Computed values

PBE predicts that GePt$_{2}$ in P6$_{3}$/mmc, hexagonal (under an applied pressure of 4.5 GPa) has a calculated bandgap of 0.00 eV.
PET-OMat-S (machine-learned potential) predicts that HfMnP in P4/nmm, tetragonal has a stiffness matrix element C44 of 117.0 GPa.
GFN1-xTB (tight binding) predicts that ordered Sn$_{0.25}$Ge$_{0.125}$Si$_{0.625}$ in Cmm2, orthorhombic has a volume per atom of 23.6 Å^3/atom.
PBE+D3(BJ) gives Fe$_{2}$MgO$_{8}$Sb$_{2}$Sr$_{2}$ in I4/mmm, tetragonal (remark: doubtful: the average over energy may be far from the value at the Fermi level itself, and can even change the other way) a D(E) averaged from about 0.4 eV below to about 0.4 eV above E$_{F}$ of 0.292 states/eV per atom and a spin polarisation of the electronic states near the Fermi level of -49.44 %.
LDA predicts that CoCuAl2 in P4/mmm (+3% uniaxial strain along [001]) has a net spin moment of 0.00 μB per atom.
LDA gives L10 FeNi in P4/mmm (+1% biaxial strain in the (001) plane) a net spin moment of 1.55 μB per atom. Measurements on unstrained FeNi (alloy, Fm-3m) find a saturation moment per atom of 1.64 μB (magnetic induction).
PBEsol gives O$_{6}$ScY$_{3}$ in R3, rhombohedral (+1% (10-10) biaxial strain) (remark: doubtful) a hole effective mass (harmonic mean over directions) of 2.342 m0.
LDA predicts that an isolated sheet of GeSe (remark: without LO-TO splitting) has a highest phonon wavenumber at q = 0 (without LO–TO splitting) of 237 1/cm.
r2SCAN+D3(BJ) predicts that AlB$_{5}$P$_{6}$ in Amm2, orthorhombic has a calculated bandgap of 0.00 eV.
r2SCAN gives ordered Cd$_{0.1}$Zn$_{0.9}$ in Amm2, orthorhombic (-1.5% (001) biaxial strain) a calculated bandgap of 0.00 eV.
PBE+D3(BJ) predicts that Hf2ZrVSe8 in P-3m1 (-2% biaxial strain in the (0001) plane) has a net spin moment of 0.09 μB per atom.
LDA predicts that Cs4TiSnCl12 in P4/mmm (at 0.5 GPa) has a volume per atom of 26.7 Å^3/atom.
PBE gives C$_{5}$Pb$_{2}$Si$_{3}$ in Cm, monoclinic a crystallographic density D$_{x}$ of 6.963 g/cc, a mean nearest-neighbour distance of 1.970 Å, a lattice parameter a of 11.04 Å, a unit-cell parameter b of 3.330 Å, a lattice parameter c of 8.283 Å and a β (conventional cell) of 118.9 deg.
HSE06 predicts that O$_{5}$TaV in I4mm, tetragonal (constrained to the TaNbO$_{5}$ lattice) has a calculated bandgap of 1.15 eV.
r2SCAN predicts that Cu3Au-type Ni$_{3}$Pt (remark: doubtful) has an average v$_{F}$ of 2.666 10⁵ m/s.
PBE gives Br$_{2}$P$_{2}$RuW in P-6m2, hexagonal (remark: doubtful: it includes the strain energy of another functional's geometry) a ΔE$_{f}$ of 0.27 eV per atom.
PBE gives ordered Hf$_{0.5}$Ti$_{0.5}$O$_{2}$ in P2$_{1}$/m, monoclinic (-1.2% (010) biaxial strain) a total energy per atom referenced to zero strain of 2.886 meV per atom and a direction-averaged in-plane stress σ$_{ip}$ (positive for tension) of -2.972 GPa.
HSE06@PBE predicts that GaAl2BAs4 in Cm has a calculated bandgap of 0.65 eV.
r2SCAN gives VTaNbC3 in P3m1 a calculated bandgap of 0.00 eV.
PBEsol gives GeN$_{8}$Si$_{2}$Sn$_{3}$ in Pm, monoclinic (-2.4% (001) biaxial strain) a volume per atom of 12.8 Å^3/atom.
PET-OMat-S+D3(BJ) (machine-learned potential) predicts that Sc3InAl3N7 in I4mm (+2.25% shear strain between [110] and [001]) has a total energy per atom referenced to zero strain of 2.545 meV per atom and a shear stress of 3.614 GPa.
rev-vdW-DF2 predicts that β-I$_{2}$Pt (+1.5% [100]/[010] shear strain) has a mean nearest-neighbour distance of 2.625 Å, a shortest I–neighbor distance in the first coordination shell of 2.618 Å and a longest I–neighbour distance in the first coordination sphere of 2.660 Å.
revTPSS predicts that C$_{6}$MoNbRu$_{4}$ in P-6m2, hexagonal (uniaxial strain ∥ [0001]: +1.5%) has a D(E) averaged from about 0.4 eV below to about 0.4 eV above E$_{F}$ of 0.522 states/eV per atom.
PBEsol+U predicts that ordered W$_{0.5}$Mo$_{0.5}$O$_{3}$ in Fm-3m, cubic (+3% (001) biaxial strain) has a total energy per atom referenced to zero strain of 39.40 meV per atom and a direction-averaged in-plane stress σ$_{ip}$ (positive for tension) of 15.10 GPa.